NpB2C (R-3m): theory against experiment

### Lattice constant c
| source | value | notes |
|---|---|---|
| measured | 10.769 Å | ThB2C type |
| PBEsol | 10.48 Å | calculated |

### Lattice constant a
| source | value | notes |
|---|---|---|
| measured | 6.532 Å | ThB2C-type rhombohedral, single crystal, 295 K, hexagonal setting, single-crystal X-ray diffraction |
| PBEsol | 6.502 Å | calculated |